formula	symmetry	experiment	theory	cell volume per atom [Å^3/atom]
SrB2C2	I4/mcm	-	r2SCAN	11.9
alpha-germanium selenide	-	volume 22.57 Å³/atom (diffraction)	vdW-DF-cx	22.4
MgBeHfS4	Pnma	-	r2SCAN	19.2
Cs18Ti4O17	P-1	-	r2SCAN	25.9
Mo2N3	P6_3/mcm	-	r2SCAN	11.0
arsenic trisulfide	Pmn2_1	As2S3 (P21/c): volume 23.38 Å³/atom (diffraction)	r2SCAN+rVV10	26.3
pyrite-type osmium ditelluride	-	volume 21.81 Å³/atom (diffraction)	r2SCAN+rVV10	22.1
Na2Sc24Sb6N21	P-31m	-	r2SCAN	14.2